Calculated properties

According to DFT-PBE, rhombohedral AgSbCl₆ (space group R-3, #148) has a ΔEf of -0.64 eV atom⁻¹. According to DFT-r2SCAN, trigonal Sr₆Ac₂O₉ (space group P-31m, #162) has a computed bandgap of 4.08 eV. At the r2SCAN+rVV10 level, Li2CoCl4 (space group Cmmm) shows a D_calc of 2.76 g cm⁻³, an energy relative to competing phases of 5 meV/atom and a cohesive energy per atom of 3.60 eV atom⁻¹. At the DFT-r2SCAN level, cubic NaEu₂ReH₆ (space group Fm-3m, #225) shows a magnetic moment per atom of 1.40 μB/atom. At the r2SCAN+U level, CoFe3Al2O8 (space group Imm2) shows a bipolar splitting energy of 1.3 eV. At the DFT-r2SCAN level, Ti2MnSi2 (space group P4/mbm) shows an average volume per atom of 14.5 Å3/atom. At the DFT-HSE06 level, As2Te6Cl4 (space group C2) shows a computed minimum direct band gap of 1.59 eV. At the r2SCAN+D4 level, triclinic PtCOCl₂ (space group P-1, #2) shows an average volume per atom of 21.8 Å3/atom. Experimentally, PtCOCl2 (P42/m) has a volume of 22.04 Å³/atom (diffraction). At the r2SCAN+D4 level, triclinic (C₃NSCl₃)₂(Cl₂) (space group P-1, #2) shows an average volume per atom of 20.2 Å3/atom. According to r2SCANh, orthorhombic CrThS₃ (space group Pnma, #62) has a band gap calculated with the r2SCANh hybrid functional of 1.52 eV and a r²SCANh direct–fundamental gap difference of 0.15 eV. At the DFT-HSE06 level, BeInAlTe4 (space group I-4) shows a computed bandgap of 1.80 eV. At the r2SCAN+rVV10 level, triclinic CsVSe₂ (space group P-1, #2) shows a D_calc of 4.30 g cm⁻³, an energy relative to competing phases of 52 meV/atom and a cohesive energy per atom of 3.97 eV atom⁻¹. According to r2SCAN+rVV10, orthorhombic PbCdIn₂Te₄ (space group I222, #23) has a magnetic moment per atom of 0.00 μB/atom. At the DFT-PBEsol level, triclinic CsC₂N₃ (space group P1, #1) shows a magnetic moment per atom of 0.00 μB/atom. At the r2SCAN+D4 level, orthorhombic HgBr₂ (space group Pbca, #61) shows a ΔEf of -0.53 eV atom⁻¹. In experiments on HgBr2 (Cmc21), the formation enthalpy is -40.8 kcal/mol (single crystal, 298 K). According to DFT-r2SCAN, orthorhombic Lu₄As₂Te₃ (space group Immm, #71) has a ΔEf of -1.57 eV atom⁻¹.